Computed values

1. AgCs3K2Sb2 (R-3m), -4.5% biaxial strain in the (0001) plane, other dimensions held: HSE06 computed VBM–CBM gap 1.90 eV
2. CVW (P31m), on the lattice of TiWC: r2SCAN computed VBM–CBM gap 0.00 eV
3. Al5N4As (Imm2): LDA DOS within ~0.2 eV of EF 0.092 states/eV per atom
4. NiO3Si (R-3), -2.25% uniaxial strain along [0001], other dimensions held: PBEsol computed VBM–CBM gap 1.01 eV
5. Li8Po3Te (Pm-3m): PBEsol bulk modulus B0 25 GPa
6. Cl5CoCs2F (I4mm): PBEsol DOS within ~0.4 eV of EF 0.677 states/eV per atom, DOS spin polarization near EF -63.14 %, isotropic shear modulus μ (Hill approximation) 5.89 GPa, Young's modulus (Voigt–Reuss–Hill average) 15.08 GPa, largest normal-mode wavenumber at the simulation cell's Brillouin-zone center 531.0 cm⁻¹, max. atomic spin moment ms 0.791 μB
7. KO2Tl (P-3m1): r2SCAN electron effective mass m* 0.32 m_e
8. AsIn3Sb2 (P-4m2): PET-OMAD-S (machine-learned potential) volume 32.4 Å3/atom
9. ordered Mg0.5Cd0.5S0.5Se0.5 (P3m1): TPSSh volume 26.0 Å3/atom
10. TaW3 (P4/mmm): PBEsol phonon contribution to the basal-plane electrical resistivity at room temperature 3.838 micro-ohm cm, c-axis resistivity due to electron-phonon scattering at room temperature 3.890 micro-ohm cm, electron-phonon mass enhancement parameter λ 0.187, mean free path of electrons at room temperature 25.73 nm
11. ordered Mg0.25Cd0.75S (P-43m): HSE06 computed VBM–CBM gap 2.70 eV
12. CsScCdCl6 (P312): GW (G0W0 from r²SCAN) computed lowest direct bandgap 6.997 eV
13. Ni3O4Pd (Fmmm): r2SCAN polycrystalline longitudinal elastic wave velocity vl 6.337 km s⁻¹, polycrystalline transverse sound velocity 2.807 km s⁻¹, θD from the mean sound velocity 432.2 K
14. GeNbNi (P4/nmm): PBEsol softest optical mode frequency at q = 0 (negative if unstable) 104.9 cm⁻¹, phonon contribution to the basal-plane electrical resistivity at room temperature 48.06 micro-ohm cm, c-axis resistivity due to electron-phonon scattering at room temperature 18.15 micro-ohm cm, electron-phonon mass enhancement parameter λ 0.338, mean free path of electrons at room temperature 4.229 nm
15. WNb2Mo3 (Cmmm): r2SCAN volume 16.4 Å3/atom
16. ordered GeSe0.5Te0.5 (I-42d): WC (remark: doubtful: it includes the strain energy of another functional's geometry) formation energy from the elements 0.13 eV per atom
17. GeO6Si2 (Cm): HSE06 energy relative to the composition-weighted average of GeO2 and SiO2 in their C2/m forms 25.79 meV/atom
18. 4H-CSi, at 5 GPa: r2SCAN softest optical mode frequency at q = 0 (negative if unstable) 200.6 cm⁻¹, average lattice thermal conductivity at room temperature 475.2 W/mK, 300 K lattice thermal conductivity (LTC) transverse to the c axis 509.1 W/mK, lattice contribution to the c-axis thermal conductivity at room temperature 407.3 W/mK, directionally averaged lattice thermal conductivity at room temperature without isotope scattering 543.3 W/mK [experiment: CSi (4H, P63mc): thermal conductivity 4.8 W/(cm K) (single crystal, 5e+15 carriers per cm³, in the basal plane, 298 K, n-type, steady-state temperature difference); CSi (4H, P63mc) at ambient pressure: thermal conductivity 5 W/(cm K), thermal conductivity 345 W/(m K) (single crystal, along c, 300 K, semi-insulating)]
19. ordered In0.5Al0.5As0.5Sb0.5 (Pmm2), -2.4% biaxial strain in the (100) plane: optB86b-vdW computed lowest direct bandgap 0.405 eV
20. As2Cr (P63/mmc): PET-OMat-S (machine-learned potential) volume 17.6 Å3/atom
21. AsBeCs2PRb2 (R3m), +2.25% biaxial strain in the (0001) plane, other dimensions held: DD-r²SCANH computed VBM–CBM gap 2.01 eV
22. AlBaGaO4 (Cc): r2SCAN average nearest-neighbor distance around Al (CN = 4) 1.755 Å, average nearest-neighbor distance around Ga (CN = 4) 1.835 Å
23. BaSe (R3m): r2SCAN density 4.901 g cm⁻³, mean NN distance 3.311 Å, length of lattice vector a 4.591 Å, lattice parameter c 24.09 Å, average of the 6 shortest interatomic distances from the Ba site 3.325 Å [experiment: BaSe (cubic, Fm-3m): density 5.02 g/cm³ (298 K)]
24. CaLa2NSb (P4/mmm): PET-MAD-S 1.6 (machine-learned potential) bulk modulus B0 65 GPa
25. S3SeVW (P3m1): MACE-MPA-0 (machine-learned potential) (remark: doubtful: it includes the strain energy of another functional's geometry) formation energy from the elements -0.75 eV per atom
26. FeNaSe3 (R-3): PBEsol volume 20.8 Å3/atom
27. ordered MgSi0.5Ge0.5As2 (I-4): HSE06 volume 24.0 Å3/atom
28. O2SrZn (R-3m): PET-OMAD-S (machine-learned potential) volume 18.4 Å3/atom [experiment: O2SrZn (Pnma): volume 13.90 Å³/atom (diffraction)]
29. L12 FePt3: LDA (remark: not the ground state) softest optical mode frequency at q = 0 (negative if unstable) 112.6 cm⁻¹
30. stannite Cu2CdSiTe4 (I-42m): evGW@r²SCAN computed lowest direct bandgap 1.200 eV
31. SrMg2H6 (P4/mmm), at 12 GPa: MACE-MPA-0 (machine-learned potential) volume 10.5 Å3/atom
32. CuPd2 (I4/mmm), on the lattice of PtPd2: PBEsol DOS within ~0.2 eV of EF 1.271 states/eV per atom, mean carrier speed at the Fermi energy 2.982 10⁵ m/s